First-principles data

[r2SCAN] LiFeCr4S8 (space group F-43m, #216): mass per unit volume = 3.51 g cm⁻³, cohesion energy = 4.18 eV per atom
[r²SCAN+rVV10] RbCu2As4 (space group Cmce, #64): magnetic moment = 0.00 Bohr magnetons per atom
[r²SCAN+rVV10] Cs2NiSnCl6 (space group Fm-3m): energy change from FM to the most stable non-FM ordering = -54 meV per magnetic atom
[r²SCAN+rVV10] AuNbI6 (space group C2/c, #15): ΔHf = -0.37 eV per atom
[r2SCAN] Lu6MnSn2 (space group P-62m, #189): ΔHf = -0.44 eV per atom
[r2SCAN] Cu3Ru4O12 (space group Cmmm, #65): V/N = 11.1 A^3/atom
[r2SCAN] GdScRu6C2 (space group Fm-3m): ΔHf = -0.23 eV per atom
[r2SCAN] nickel cyanamide (space group P6_3/mmc, #194): mass per unit volume = 4.18 g cm⁻³, formation energy ΔEcp relative to the most competing phases = 48 meV/atom, cohesion energy = 5.42 eV per atom
[r²SCAN+U] ZnMo2O2(P2O7)2 (space group P-421c): highest magnetic moment on any atom = 0.41 μB, magnetisation μ0M = 0.00 T, energy change from FM to the most stable non-FM ordering = -3 meV per magnetic atom
[PBE] SrPd2Tl (space group P6_3/mmc, #194): V/N = 23.2 A^3/atom
[HSE06] tetragonal calcium titanium trioxide (space group I4/mcm, #140): calculated smallest valence-to-conduction band separation at the same k-point = 3.86 eV, mass per unit volume = 4.06 g cm⁻³, formation energy ΔEcp relative to the most competing phases = 16 meV/atom [experiment: CaTiO3 (orthorhombic perovskite, Pnma): smallest direct gap 3.5 eV (Gamma-Gamma, approximate); CaTiO3 (perovskite, Pnma): density 4 g/cm³ (approximate)]
[PBE] Fe2V2O7 (space group C2/m, #12): ΔHf = -1.87 eV per atom
[r2SCAN] NaYTc2O6 (space group P21/m): ΔHf = -2.31 eV per atom
[PBE] Rb3Au3P2 (space group R-3m, #166): V/N = 30.9 A^3/atom
[HSE06] Ra2AcPaO6 (space group Fm-3m, #225): calculated smallest valence-to-conduction band separation at the same k-point = 4.29 eV
[r²SCAN+U] cobaltous oxide (space group P6_3/mmc, #194): E(lowest non-altermagnetic order) − E(lowest altermagnetic order) = 11.1 meV per magnetic atom
[r²SCAN+rVV10] LaCuGa (space group Pnma): magnetic moment = 0.00 Bohr magnetons per atom
[PBE+U] CaCo(TeO3)2 (space group P2_1/c, #14): highest magnetic moment on any atom = 2.58 μB, magnetisation μ0M = 0.00 T, energy change from FM to the most stable non-FM ordering = -15 meV per magnetic atom
[HSE06] BaPoO3 (space group R3c, #161): ΔHf = -1.79 eV per atom
[vdW-DF3-opt2] anti-CdCl2-type dicesium oxide: V/N = 32.3 A^3/atom [experiment: volume 33.10 Å³/atom (diffraction)]
[HSE06] LiTaN2 (space group P-3m1): calculated smallest valence-to-conduction band separation at the same k-point = 2.96 eV
[PBE] RuSe2 (space group Pa-3): ΔHf = -0.42 eV per atom [experiment: formation enthalpy -38.6 kcal/mol, or -0.558 eV/atom (298 K)]
[optB86b-vdW] Te8IBr (space group P1, #1): mass per unit volume = 5.66 g cm⁻³, formation energy ΔEcp relative to the most competing phases = 94 meV/atom
[r2SCAN] WMo4N3 (space group P-6m2, #187): calculated band-gap energy = 0.00 eV